With WC, we obtain for Fe4MnNi2 (R-3m) a mean density of states in a window of roughly ±0.2 eV centred on E_F of 1.631 states/eV per atom, a DOS spin polarization near E_F of -18.09 % and a largest atomic spin magnetic moment of 2.488 Bohr magnetons. Calculations on L12 Fe3Ga with r²SCAN yield a mean density of states in a window of roughly ±0.2 eV centred on E_F of 0.389 states/eV per atom, a Fermi velocity averaged over the Fermi surface of 3.622 10⁵ m/s, a DOS spin polarization near E_F of -41.77 % and a largest atomic spin magnetic moment of 2.597 Bohr magnetons. When Fe3Ga (Fm-3m) is measured, the ordered moment is 2.5 μB (for Fe).